Computed values

| Compound | Symmetry | Case | Theory | Remark | Result | expt. |
|---|---|---|---|---|---|---|
| In5GaAs6 | Cm | (010) surface, 13.0 Å film | GGA-PBE | - | electron affinity 4.34 eV | - |
| tetragonal PtTl2 | No. 140 | neutral native Tl interstitial (Tl_{i}), 24-atom cell, Tl-rich | GGA-PBE | doubtful | defect formation energy 2.17 eV | - |
| IrBr3 | C2/m | - | r²SCAN+rVV10 | doubtful: it includes the strain energy of another functional's geometry | ΔEf -0.62 eV per atom | formation enthalpy -33.1 kcal/mol (298 K) |
| triclinic ordered Ti0.5Hf0.5Ta0.5Nb0.5O4 | No. 2 | - | PBEsol+U | - | magnetization M 0.10 Bohr magnetons per atom | - |
| rhombohedral Cs2LiCoF6 | No. 166 | - | GGA-PBEsol | - | computed energy gap 0.00 eV | - |
| tetragonal Rb2PdAgF6(100) surface | No. 139 | 9.2 Å film | r²SCAN | - | work function φ 5.38 eV | - |
| BiSbSTe2 | R3m | neutral Sb-on-S antisite, 35-atom cell, from the pure elements | PBE+D3(BJ) | - | defect formation energy 1.74 eV | - |
| tetragonal Ni2CuAl3 | No. 99 | substitutional Ga impurity at the Ni site (Ga_{Ni}) (next to 9 Al, 1 Cu and 4 Ni), 1 in 8 | GGA-PBEsol | - | lattice parameter a 3.110 Å; unit-cell parameter c 7.866 Å; ⟨d⟩ from the doped site to its 14 NNs 2.819 Å; relative change in mean atomic volume 2.641 % | - |
| hexagonal ordered HgS0.5Se0.5(10-10) surface | No. 186 | 11.3 Å film | HSE | - | computed energy gap 0.92 eV | - |
| B1 NaF | - | - | SevenNet-0+D3(BJ) (machine-learned potential) | - | atomic volume 12.4 Å³ per atom | volume 12.44 Å³/atom (303 K, diffraction) |
| monoclinic ordered BiSbTe0.25Se2.75 | No. 6 | - | RPBE+D3 | doubtful: it includes the strain energy of another functional's geometry | ΔE_mix vs. C2/m BiSbTe3 and C2/m BiSbSe3 -4.357 meV per atom | - |
| awaruite (Ni3Fe) | - | (111) facet, 6.1 Å film | WC | - | magnetization M 1.27 Bohr magnetons per atom | - |
| TiSiO4 | I-4m2 | - | PET-MAD-S 1.6 (machine-learned potential) | - | atomic volume 10.0 Å³ per atom | - |
| wurtzite SiGe | P63mc | In substituting for Si, 1 in 18 | GGA-PBE | doubtful: it includes the strain energy of another functional's geometry | ΔE_sub 0.84 eV | - |
| MgHgZnTe3 | P3m1 | (11-20) surface, 6.7 Å film | GGA-PBEsol | - | computed direct gap Eg,dir 1.504 eV | - |
| tetragonal Li2KAgF4 | No. 82 | - | GGA-PBE | - | me* 0.67 m₀ | - |